DFT results

r2SCAN gives a (10-17)-oriented surface of rhombohedral ScLiO2 in R-3m a surface energy γ of 1.0 J/m2. r2SCAN gives orthorhombic Ru3TiB2 in Amm2 a volume of 11 A^3/atom. r2SCAN gives the (011) surface of K3BiO4 in P2/c a surface energy γ of 0.4 J/m2. r2SCAN+rVV10 predicts that ZrWO5 in Pnma has a magnetic moment per atom of 0.0 Bohr magnetons per atom. HSE06 gives monoclinic Ag2BaTe2O8 in C2 a computed band-gap energy of 2.6 eV. r2SCAN predicts that rhombohedral BeAl3B6O16H3 in R3m has a computed band-gap energy of 7.2 eV. r2SCAN+rVV10 gives monoclinic Ru2ZrO7 in P2_1/c a volume of 11 A^3/atom. r2SCAN gives triclinic Al2AuCr in P-1 a formation energy per atom of -0.2 eV per atom. r2SCAN+rVV10 gives triclinic Pb12Cs12B12Se37 in P1 a formation energy per atom of -0.7 eV per atom. r2SCAN gives a (11-20)-oriented surface of rhombohedral Rh4Fe3 in R-3 a surface energy γ of 2.3 J/m2. r2SCAN+DMFT at 600 K with a fixed double counting, paramagnetic predicts that La5RuTl2 in Pbam has a DMFT spectral gap in the paramagnetic state of 0.0 eV, a DMFT mass enhancement of 1.00, an electronic specific heat coefficient γ per formula unit from dynamical mean-field theory of 15.8 mJ/(mol K²), a largest unscreened (instantaneous) local moment along one axis within DMFT of 1.45 μ_B and a largest persistent on-site moment along one axis in the paramagnetic DMFT solution of 0.00 μ_B. r2SCAN gives monoclinic MoLaN3 in Cm a volume of 14 A^3/atom. r2SCAN+U+rVV10 predicts that tetragonal Co2O3 in I-4m2 has an incompressibility of 75 GPa. PBEsol predicts that tetragonal Ga3PtV4 in P-4m2 has a shear modulus of 60 GPa and a Young's modulus of 162 GPa. r2SCAN gives triclinic FeYSr3N4 in P-1 a formation energy per atom of -0.8 eV per atom. r2SCAN+rVV10 predicts that triclinic MoSbO5 in P-1 has a computed Eg (direct) of 1.05 eV. r2SCAN gives Ba2Ge2Bi in P21/m a volume of 37 A^3/atom. r2SCAN gives a (100)-oriented surface of orthorhombic InBiO3 in Pnma a surface energy γ of 0.8 J/m2. r2SCAN+rVV10 predicts that monoclinic VZrTe4 in Pc has a computed band-gap energy of 0.0 eV. HSE06 predicts that monoclinic CaBiO5P in P2_1/c has a computed band-gap energy of 5.4 eV. r2SCAN+rVV10 gives NiBTe3 in C2/m a formation energy per atom of -0.1 eV per atom. Measurements on RuSb2 (Pnnm) find a volume of 21.05 Å³/atom (diffraction). r2SCAN+rVV10 gives tetragonal RuSb2 in I4/mcm (without spin polarization) a volume of 20 A^3/atom. r2SCAN+U gives monoclinic Sc2Ni3O6 in C2/m a maximum local magnetic moment of 1.68 μ_B, a saturation magnetisation μ_0M_s of 0.00 T and an E(lowest non-FM order) − E(FM) of -1.9 meV per magnetic atom. r2SCAN+U predicts that monoclinic TiSc2O5 in C2/m has a computed Eg (direct) of 3.03 eV.